Simulation summary

At the r2SCAN level, MnIn2 (P4/mmm) shows a density of 6.97 g/cm³, a cohesive energy of 2.73 eV/atom and a states at Fermi level of 0.332 per eV per atom. At the HSE06 level, α-SnS (Pnma) shows a calculated least direct gap of 1.48 eV. When SnS (Pnma) is measured, the smallest direct gap is 1.28 eV (orthorhombic puckered-layer (Pmcn), 300 K, polarized reflection/transmission).